DFT results

compound, symmetry, functional, result, experimental value
TaNbCo₄, P3̄m1, DFT (PBE), unit-cell edge length a 4.767 Å; lattice parameter c 7.729 Å; ρ 11.13 g/cm³; average nearest-neighbor distance ⟨d_NN⟩ 2.500 Å; shortest Co–X distance (X in the first shell) 2.354 Å; maximum first-shell Co–neighbour separation r_max 2.413 Å, -
Mg₇Ta, Fm3̄m, MACE-MPA-0 (machine-learned potential), incompressibility 51 GPa, -
Hf2ZrS6, Immm, DFT (r2SCAN), density of states within about 0.2 eV of the Fermi energy 0.091 states/eV per atom, -
ZnO, -, rigid-ion Morse (force field), incompressibility 151 GPa, bulk modulus = 143 GPa